Simulation summary

orthorhombic Mn2Pt in Pnma; r2SCAN meta-GGA; magnetic moment 0.0 μB/atom
monoclinic AlThNbO6 in Cm; HSE06 hybrid DFT; magnetic moment 0.0 μB/atom
orthorhombic Mn3Sb2As in Cmcm; r2SCAN meta-GGA; density 6.63 g/cm³; energy above competing phases 17 meV/atom; cohesive energy 3.23 eV/atom; states at Fermi level 0.42 per eV per atom
orthorhombic Cs2Pt3Se4 in Fmmm; r2SCAN+rVV10; magnetic moment 0.0 μB/atom
cubic CsYbBr3 in Pm-3m; HSE06 hybrid DFT; calculated least direct gap 2.96 eV
rhombohedral Zr2TaC2H2 in R-3m; DFT (PBE); volume 11 Å³/atom
orthorhombic KCu2NbS4 in Ama2; r2SCAN meta-GGA; density 3.41 g/cm³; energy above competing phases -8 meV/atom; cohesive energy 4.36 eV/atom
tetragonal CsCo2Te2 in I4/mmm, spin polarization neglected; r2SCAN+rVV10; volume 25 Å³/atom
monoclinic Sc7Cl10 (heptascandium decachloride) in Cm; r2SCAN meta-GGA; largest atomic moment 0.23 μB; magnetisation 0.01 T; size of the spin polarisation at Fermi level 28 %; lead of parallel spins over the best other order 2 meV per magnetic atom
BiOF in Pnma; HSE06 hybrid DFT; calculated least direct gap 4.74 eV; density 9.04 g/cm³; energy above competing phases 18 meV/atom [experiment: BiOF (E0_1 type, P4/nmm): density 9.1 g/cm³; BiOF (P4/nmm): band gap 3.4 eV]
orthorhombic Sr4Fe4O11 in Cmmm, double counting: following, kelvin: 600; PBEsol+DMFT at 600 K; magnetic ions' share of the states at the poorer edge of that gap 24 %
CsYMnS3 in Cmcm; r2SCAN linear response; magnon bandwidth by linear response 33 meV; Curie-Weiss temperature by linear response -351 K; magnon speed by linear response 20.3 km/s
monoclinic Cr2P2O7 (chromium(II) diphosphate) in C2/m; r2SCAN meta-GGA; volume 12 Å³/atom [experiment: Cr2P2O7 (C2/c): volume 11.83 Å³/atom (140 K, diffraction)]
monoclinic CuFeO(PO4) in C2/c; r2SCAN meta-GGA; volume 11 Å³/atom [experiment: CuFeO(PO4) (Pnma): volume 10.77 Å³/atom (diffraction)]
Sr2PtCu3 in P6/mmm; r2SCAN meta-GGA; volume 22 Å³/atom
KTP-type RbGeO(PO4); r2SCAN meta-GGA; electronic permittivity by r2SCAN 2.89
rhombohedral RaZrF6 in R-3; HSE06 hybrid DFT; calculated least direct gap 9.15 eV
hexagonal LaCuPb in P63mc; r2SCAN meta-GGA; formation energy -0.5 eV/atom
monoclinic CrNbCl6 in C2; r2SCAN+U+rVV10 (remark: the magnetic order is undecided); largest atomic moment 3.40 μB; magnetisation 0.29 T; lead of parallel spins over the best other order 0.0 meV per magnetic atom
orthorhombic Na4LiTlSe4 in I222; HSE06 hybrid DFT; formation energy -1.0 eV/atom
trigonal LaInGaH in P3m1; r2SCAN meta-GGA; volume 20 Å³/atom
tetragonal WSi in I41/amd; DFT (PBE); density 11.04 g/cm³; energy above competing phases 476 meV/atom; cohesive energy 6.25 eV/atom; states at Fermi level 0.61 per eV per atom
rhombohedral HgReF6 in R-3; r2SCAN meta-GGA; magnetic moment 0.0 μB/atom
orthorhombic CuPS3 in C222; DD-RSH-CAM with spin-orbit coupling; calculated band gap 2.7 eV [experiment: CuPS3 (P42/mnm): band gap 2.2 eV (298 K, UV-vis diffuse reflectance)]
CsVBr3 in P63/mmc; r2SCAN meta-GGA; magnetic moment 0.0 μB/atom
cubic MnCo in Pm-3m; r2SCAN meta-GGA; largest atomic moment 3.46 μB; magnetisation 2.55 T
cubic Nb6InAl in F4132; r2SCAN meta-GGA; magnetic moment 0.0 μB/atom
hexagonal La3MgBi5 in P63/mcm; r2SCAN meta-GGA; density 8.90 g/cm³; energy above competing phases 60 meV/atom; cohesive energy 3.64 eV/atom; states at Fermi level 0.60 per eV per atom
trigonal NaVWO6 in P3, ion: Na, by: vacancy; the learned potential PET-MAD (on structures that it relaxed and DFT didn't); migration barrier for Na by vacancies, by a learned potential 1.31 eV; migration barrier for Na by vacancies in all three directions, by a learned potential 1.52 eV
tetragonal LiRhBe in P4/nmm; r2SCAN meta-GGA; volume 13 Å³/atom
LiYSe2 in R-3m; r2SCAN meta-GGA; density 4.55 g/cm³; energy above competing phases -53 meV/atom
tetragonal V2Bi in I4/mmm; r2SCAN meta-GGA; density 8.80 g/cm³; energy above competing phases -44 meV/atom; cohesive energy 3.92 eV/atom; states at Fermi level 0.38 per eV per atom